Calculated properties

Sn4Cu (space group Ccce) by GGA-PBEsol (remark: without LO-TO splitting) -> highest zone-center phonon 159 cm⁻¹
ZnS (space group P3m1) by Stillinger-Weber (force field) (remark: without LO-TO splitting) -> highest zone-center phonon 473 cm⁻¹; vs lab value: ZnS (F-43m): highest zone-centre phonon 278 cm⁻¹ (at 16 K, by Raman scattering)
VP4 (space group C2/c), -2.4% biaxial strain in the (100) plane, other dimensions held by PET-OMat-S (machine-learned potential) (remark: without LO-TO splitting) -> highest zone-center phonon 493 cm⁻¹
CuLi2As (space group F-43m) by GGA-PBEsol (remark: without LO-TO splitting) -> highest zone-center phonon 407 cm⁻¹
Ta2W3 (space group R-3m) by PET-OMAD-S (machine-learned potential) (remark: without LO-TO splitting) -> highest zone-center phonon 195 cm⁻¹
BaAg2GaS4 (space group I-42m) by MACE-MPA-0 (machine-learned potential) (remark: without LO-TO splitting) -> highest zone-center phonon 305 cm⁻¹
Hg3CdTe4 (space group R3m), under 2 GPa by GAM (remark: without LO-TO splitting) -> highest zone-center phonon 138 cm⁻¹
MgNa2SiTe4 (space group I-42m), lattice fixed to that of Na2MgSiSe4 by LDA+SOC (remark: without LO-TO splitting) -> highest zone-center phonon 370 cm⁻¹